First-principles data

With r²SCAN, we obtain for the (001) surface plane of Ir2SrSi2 (I4/mmm, #139) (remark: on (001), C next to Si and Sr, H to Si) a r2SCAN dissociative adsorption energy of CH4 (adjacent fragments) of -0.25 eV. With r²SCAN, we obtain for Pb3P4O13 (P-1) a self-trapped electron level depth of 2.12 eV and an EST (electron) of 0.72 eV. Experimentally, SnCu2Tl2S4 (Ibam) has a band gap of 1.4 eV (powder). Calculations on SnCu2Tl2S4 (Ibam, #72) with r²SCAN+rVV10 yield a computed energy gap of 0.38 eV. With r²SCAN, we obtain for the (101) surface plane of AuBi3O6 (P2/m, #10) a surface energy per unit area of 0.49 J m⁻².